Crystal; Symmetry; Method; Result; measured
Al2GaP2As; I-4m2; GFN1-xTB (tight binding); "elastic tensor component C44 45.04 GPa; ν_H 0.282; Vickers hardness H_V from an empirical formula 5.247 GPa; longitudinal acoustic velocity (polycrystalline average) 5.883 km/s; transverse sound velocity v_t of the polycrystalline aggregate 3.240 km/s; Θ_D (elastic) 384.9 K"; -
Al4BNP4; R3m; PET-OMAD-S (machine-learned potential); "elastic tensor component C44 44.80 GPa; ν_H 0.286; Vickers hardness H_V from an empirical formula 7.729 GPa; longitudinal acoustic velocity (polycrystalline average) 8.111 km/s; transverse sound velocity v_t of the polycrystalline aggregate 4.440 km/s; Θ_D (elastic) 580.0 K"; -
LaCuGe2; R-3m; PET-OMat-S (machine-learned potential); "elastic tensor component C44 40.94 GPa; ν_H 0.348; longitudinal acoustic velocity (polycrystalline average) 4.041 km/s; transverse sound velocity v_t of the polycrystalline aggregate 1.953 km/s; Θ_D (elastic) 238.5 K"; -
SnCd4Se3Te2; R3m; PET-OMAD-S (machine-learned potential); "elastic tensor component C44 30.84 GPa; ν_H 0.319; longitudinal acoustic velocity (polycrystalline average) 3.528 km/s; transverse sound velocity v_t of the polycrystalline aggregate 1.817 km/s; Θ_D (elastic) 207.4 K"; -
Zn3MnTe4; P-42m; PET-OMat-S+D3(BJ) (machine-learned potential); "elastic tensor component C44 23.69 GPa; ν_H 0.353; longitudinal acoustic velocity (polycrystalline average) 3.610 km/s; transverse sound velocity v_t of the polycrystalline aggregate 1.722 km/s; Θ_D (elastic) 188.4 K"; -
CdKSb; P6_3/mmc; GGA-PBEsol; "elastic tensor component C44 10.69 GPa; ν_H 0.226; longitudinal acoustic velocity (polycrystalline average) 3.170 km/s; transverse sound velocity v_t of the polycrystalline aggregate 1.886 km/s; Θ_D (elastic) 192.6 K"; CdKSb (tetragonal, P4/nmm): longitudinal speed of sound = 2.688 km/s (ceramic, 300 K, ultrasonic echometer), transverse speed of sound = 1.565 km/s (ceramic, 300 K, ultrasonic echometer)
CuPt5Zn2; I4/mmm; GGA-PBEsol; "elastic tensor component C44 106.3 GPa; ν_H 0.344; longitudinal acoustic velocity (polycrystalline average) 4.441 km/s; transverse sound velocity v_t of the polycrystalline aggregate 2.168 km/s; Θ_D (elastic) 299.8 K"; -
GaW4GeC2; P-6m2; PET-OMat-S (machine-learned potential); "elastic tensor component C44 94.17 GPa; ν_H 0.354; longitudinal acoustic velocity (polycrystalline average) 4.598 km/s; transverse sound velocity v_t of the polycrystalline aggregate 2.185 km/s; Θ_D (elastic) 306.9 K"; -